DFT results

- Co6TaSi4 in P-6m2: DFT-LDA DOS within ~0.4 eV of EF 0.740 states/eV per atom
- Ta7Co6 μ phase: GGA-PBEsol DOS within ~0.4 eV of EF 1.033 states/eV per atom
- Pb3Sn2MgS6 in C2/m: HSE06 hybrid DFT V/N 25 Å³ per atom
- Cs2ScRuO6 in Fm-3m: DFT-LDA DOS within ~0.2 eV of EF 0.429 states/eV per atom, Hill shear modulus 77.18 GPa, E_Hill 197.9 GPa, c11 238.8 GPa, c12 107.9 GPa, c44 86.14 GPa
- AuPbSeF in P4/nmm: r2SCAN meta-GGA c13 56.85 GPa, c33 78.82 GPa, c44 22.79 GPa, Voigt-Reuss-Hill Poisson ratio ν_VRH 0.352, aggregate compressional wave velocity VP 3.132 km/s, S-wave velocity of the polycrystalline material 1.498 km/s
- MoSe2 in Pa-3: HSE06 hybrid DFT calculated band gap Eg 0.0 eV; vs experimental value: MoSe2 (layer-type, P63/mmc): band gap 1.1 eV
- La3TaS7 in Cmcm: HSE06 hybrid DFT V/N 24 Å³ per atom
- ScSbS in P4/nmm: LAK (remark: doubtful: the k-mesh, or the interpolation on it, may be too coarse) DOS within ~0.2 eV of EF 0.030 states/eV per atom
- ordered AlP0.8Sb0.2 in R3m, +0.75% axial strain in the [0001] direction: r2SCAN meta-GGA V/N 22 Å³ per atom
- GeSi2 in P-3m1: HSE06 hybrid DFT calculated Eg (direct) 1.170 eV
- Lu3AlTe6 in R-3: GGA-PBEsol (remark: doubtful: the gap is so narrow that the bands may be inverted) electron effective mass 0.40 mₑ
- ZrNb2MoC4 in R-3m: r2SCAN meta-GGA lattice parameter a 3.189 Å, lattice constant c 31.13 Å, calculated density 7.652 g/cm³, mean nearest-neighbour distance 2.239 Å
- Lu2Ge2O7 in P43212: MACE-MPA-0 (machine-learned potential) frequency of the lowest Γ-point optical mode (negative values denote imaginary frequencies) 57.77 cm-1
- C7H6N4S in P-1: PET-OMat-S+D3(BJ) (machine-learned potential) (remark: without LO-TO splitting) highest phonon wavenumber at q = 0 (without LO–TO splitting) 3076 cm-1
- In2GaAlN4 in Imm2, (001) in-plane biaxial strain of +2%: HSE06 hybrid DFT calculated band gap Eg 1.4 eV
- MgMoO4 in P4/nbm: r2SCAN meta-GGA V/N 11 Å³ per atom; vs experimental value: MgMoO4 (C2/m): volume 13.23 Å³/atom (293 K, diffraction)
- LuHgSn2 in P4/nmm, on the lattice of LuGaSn2: GGA-PBEsol calculated band gap Eg 0.0 eV
- Ca2AgPd3Al4 in P-4m2, lattice parameters set to Sr2AgPd3Al4 values: r2SCAN meta-GGA DOS within ~0.2 eV of EF 0.478 states/eV per atom
- SrPtTeO6 in P312: HSE06 hybrid DFT electron effective mass 2.49 mₑ
- Rb2NaTa3O9 in P-3m1: GGA-PBEsol formation energy per atom -2.7 eV atom⁻¹
- high-pressure clinoenstatite (MgSiO3) in C2/c, +5.4% shear strain between [001] and [010]: HSE06+BSE n(589 nm) with excitonic effects 1.720; vs experimental value: unstrained MgSiO3 (clinoenstatite, P21/c): refractive index 1.66 (at 589 nm)
- Al3PO7 in R3m: MACE-MPA-0 (machine-learned potential) V/N 10 Å³ per atom
- β-TeO2 in Pbca, -3% biaxial strain in the (001) plane: rev-vdW-DF2 ΔE vs. the undeformed cell 7.426 meV per atom, average in-plane stress (tensile positive) -2.538 GPa
- CeGa in Pm-3m: GGA-PBEsol calculated density 7.594 g/cm³, mean nearest-neighbour distance 3.100 Å, lattice parameter a 3.580 Å, minimum nearest-neighbour distance for Ga 3.100 Å
- Hf2Nb2Si3 in C2/m: r2SCAN meta-GGA average Si-site bond length (6 nearest neighbors) 2.554 Å
- Zr5C4O in R-3m: OFR2 (remark: doubtful: it includes the strain energy of another functional's geometry) formation energy per atom -1.4 eV atom⁻¹
- tellurium trioxide in R-3c, -2.4% axial strain in the [0001] direction: HSE06 hybrid DFT electron effective mass 0.56 mₑ
- V5WRu4 in P4/mmm: HSE06 hybrid DFT c33 389.8 GPa, c44 102.5 GPa, Voigt-Reuss-Hill Poisson ratio ν_VRH 0.346, aggregate compressional wave velocity VP 6.272 km/s, S-wave velocity of the polycrystalline material 3.039 km/s, Debye temperature from elastic constants 428.6 K
- SrP in P6_3/mmc, starting model isostructural with NiAs: MS-PBEl (remark: doubtful: it includes the strain energy of another functional's geometry) ΔE (vs. C2/m phase) 294.5 meV per atom
- ZrSnSe2Te2 in P2/m: rVV10 frequency of the lowest Γ-point optical mode (negative values denote imaginary frequencies) 23.75 cm-1
- Rh3Ru5 in P2/m, under an applied pressure of 2 GPa: MACE-MPA-0 (machine-learned potential) V/N 14 Å³ per atom
- MgCuNiIn in F-43m: r2SCAN-L formation energy per atom -0.1 eV atom⁻¹